Computed values

DFT (r2SCAN) gives rhombohedral PdSe [R3m, no. 160] a cell length a of 10.72 Å and a unit cell dimension c of 3.477 Å.
DFT (r2SCAN) predicts that Zn substituting for Si in Cu5Si2S7 [P1] (1 in 4) has a cell length a of 5.277 Å, a lattice parameter b of 6.360 Å, a unit cell dimension c of 8.152 Å, a doped-site bond distance d_avg, averaged over the 4 nearest neighbours of 2.305 Å and a change in cell volume per atom of 0.906 %.
hybrid DFT (HSE06) gives orthorhombic ZnSr2O3 [Pnma, no. 62] a cell length a of 7.242 Å, a lattice parameter b of 3.479 Å and a unit cell dimension c of 13.94 Å.
DFT (r2SCAN) predicts that Pb_Ge (next to 1 Ge and 4 Rh) in orthorhombic Rh3IrY2Ge4 [C222, no. 21] (sublattice concentration 1/12) has a cell length a of 5.847 Å, a lattice parameter b of 5.845 Å, a unit cell dimension c of 10.44 Å, a doped-site bond distance d_avg, averaged over the 5 nearest neighbours of 2.647 Å and a change in cell volume per atom of 2.350 %.
HSE06+D3 gives monoclinic ordered WS1.5Te0.5 [P2/m, no. 10] a cell length a of 5.553 Å, a lattice parameter b of 3.229 Å, a unit cell dimension c of 13.17 Å, a ρ_calc of 8.327 g/cm^3, a mean distance to the closest neighbouring atom of 2.439 Å and a β (conventional cell) of 92.23 °.
r2SCAN+rVV10 gives Si_O in orthorhombic AgNCO [Cmcm, no. 63] (8.33% Si-doped) a cell length a of 3.723 Å, a lattice parameter b of 10.88 Å, a unit cell dimension c of 5.796 Å, a d_avg (doped site to nearest atom) of 1.737 Å and a change in cell volume per atom of 2.673 %.
DFT (r2SCAN) gives tetragonal SnHgAg2Te4 [I-42m, no. 121] a cell length a of 6.474 Å and a unit cell dimension c of 12.98 Å.
DFT (r2SCAN) gives H_O (3-fold site) in fergusonite TaLuO4 [C2/c, no. 15] (6.25% H-doped) a cell length a of 6.854 Å, a lattice parameter b of 10.81 Å, a unit cell dimension c of 5.044 Å, a d_avg (doped site to nearest atom) of 1.873 Å and a change in cell volume per atom of -0.583 %.
DFT (r2SCAN) predicts that trigonal Ge4Si5C3 [P3m1, no. 156] has a cell length a of 3.492 Å and a unit cell dimension c of 18.07 Å.
rVV10 predicts that Lu_W in 2H-WS2 (sublattice concentration 1/8) has a cell length a of 3.284 Å, a unit cell dimension c of 12.35 Å, a doped-site bond distance d_avg, averaged over the 6 nearest neighbours of 2.570 Å and a change in cell volume per atom of 3.283 %.
In experiments on IrBaO3 (9R, C2/m), the density is 8.84 g/cm³ (crystallographic density). DFT (r2SCAN) gives hexagonal IrBaO3 [P63mc, no. 186] a cell length a of 5.779 Å, a unit cell dimension c of 5.094 Å, a ρ_calc of 8.513 g/cm^3, a mean distance to the closest neighbouring atom of 2.189 Å and a shortest interatomic distance d_min of 2.023 Å.
DFT (r2SCAN) predicts that Al5P3AsSb [R3m] has a cell length a of 3.996 Å and a unit cell dimension c of 49.10 Å.
DFT (PBEsol) predicts that N_O in rhombohedral La4O [R-3m, no. 166] (sublattice concentration 1/7) has a cell length a of 7.211 Å, a unit cell dimension c of 8.855 Å, a doped-site bond distance d_avg, averaged over the 6 nearest neighbours of 2.526 Å and a change in cell volume per atom of 0.390 %.
r2SCAN+D3(BJ) gives monoclinic AgC4N3 [Cm, no. 8] a cell length a of 11.45 Å, a lattice parameter b of 7.851 Å and a unit cell dimension c of 6.380 Å.
Experimentally, NbLa3O7 (Cmcm) has a = 11.167, b = 7.629, c = 7.753 Å (diffraction, on the paper's own axes). DFT (r2SCAN) predicts that orthorhombic NbLa3O7 [Cmcm, no. 63] has a cell length a of 11.19 Å, a lattice parameter b of 7.561 Å and a unit cell dimension c of 7.784 Å.
DFT (r2SCAN) predicts that C_N in GaTi2N MAX phase (12.5% C-doped) has a cell length a of 3.006 Å, a unit cell dimension c of 13.26 Å, a doped-site bond distance d_avg, averaged over the 6 nearest neighbours of 2.090 Å and a change in cell volume per atom of 0.690 %.